Simulation summary

* ordered Cd0.6Zn0.4S0.4Te0.6 (Imm2): Stillinger-Weber (force field) average volume per atom 27.6 Å³ per atom
* ordered Mg0.25Zn0.75S0.5Se0.5 (R3m): SevenNet-l3i5 (machine-learned potential) average volume per atom 22.6 Å³ per atom
* VZnCd2In3 (C2/m): r²SCAN average volume per atom 21.0 Å³ per atom
* Zr6CAs (R-3): r²SCAN+SOC average volume per atom 20.3 Å³ per atom
* Rb2LiPF6 (Fm-3m): HSE average volume per atom 14.5 Å³ per atom
* MnFe (Pmma): PET-OMat-S (machine-learned potential) average volume per atom 10.4 Å³ per atom
* MnCo4MgAl2 (Pmmm): PET-OMat-S (machine-learned potential) average volume per atom 12.0 Å³ per atom
* VMo3 (Fm-3m), under 7.5 GPa pressure: TPSS average volume per atom 14.6 Å³ per atom
* Co2Ni2Cu3 (Imm2): EAM (force field) average volume per atom 11.3 Å³ per atom
* TaCu2 (Fd-3m): ADP (force field) average volume per atom 14.3 Å³ per atom
* PtPdLiGa (P4mm): optB86b-vdW average volume per atom 13.8 Å³ per atom
* BaTiRuO6 (P-31c): GGA-PBEsol average volume per atom 14.5 Å³ per atom
* MnGeO3 (C2/c), spins ferromagnetic: GGA-PBEsol average volume per atom 11.8 Å³ per atom [experiment: MnGeO3 (Pbca): volume 12.07 Å³/atom (diffraction)]
* Ba2AgTl4Al3 (P-4m2): GGA-PBEsol average volume per atom 26.6 Å³ per atom
* FeTi2S4 (F-43m), +3% biaxial strain in the (111) plane: PET-OMat-S (machine-learned potential) average volume per atom 18.6 Å³ per atom
* DyLi2Pb (Fm-3m): GGA-PBEsol (remark: doubtful) average volume per atom 20.3 Å³ per atom